## BaCu2O4 in P42/mmc, no spin
r²SCAN+rVV10 results
cell volume per atom: 16.6 Å³/atom

## CsAgCl3 in #139
r2SCAN results
magnetic moment per atom: 0.00 μB/atom

## RbVMoCl6 in P3m1
r²SCAN+U results
cell volume per atom: 31.0 Å³/atom

## ordered Na0.5Li0.5F in #227
HSE06 results
computed minimum vertical gap between the valence and conduction bands: 9.62 eV

## Na2HgF4 in #65
r2SCAN results
magnetic moment per atom: 0.00 μB/atom

## cerium vanadate in #141
PBE results
compression modulus: 98 GPa
measured: bulk modulus 112 GPa (powder, high-pressure XRD)

## Cu2AlBS4 in #111
HSE06 results
computed band-gap energy: 2.17 eV

## GeIrS in #14
PBE results
magnetic moment per atom: 0.00 μB/atom

## Co3NbN4 in P-43m, double counting: fixed, kelvin: 600
PBEsol+DMFT at 600 K with no U on the anions and a fixed double counting, paramagnetic results
Eg (DMFT, paramagnetic): 0.0 eV
m*/m_DFT from DMFT: 1.9
electronic specific heat coefficient γ per formula unit from dynamical mean-field theory: 46.5 mJ/(mol K²)
maximum single-axis long-lived local moment of the paramagnetic phase from DMFT: 0.7 Bohr magnetons
largest DMFT instantaneous on-site magnetic moment (z component): 1.69 Bohr magnetons

## BaMgTiO4 in #9
PBE results
magnetic moment per atom: 0.00 μB/atom

## BaSrTi2O6 in Fm-3m
HSE06 results
computed band-gap energy: 3.31 eV
measured: Ba0.5Sr0.5TiO3 (alloy, Pm-3m): optical gap 3.05 eV (film, spin-coated at 5500 rpm on Si(100), annealed 850 C, reflectance Tauc plot)

## C15 CaNi2 in Fd-3m
r2SCAN results
density: 5.80 g/cm^3
decomposition energy (negative if stable): -4 meV atom⁻¹
crystal binding energy relative to isolated atoms: 3.92 eV per atom
DOS at EF: 0.74 per eV per atom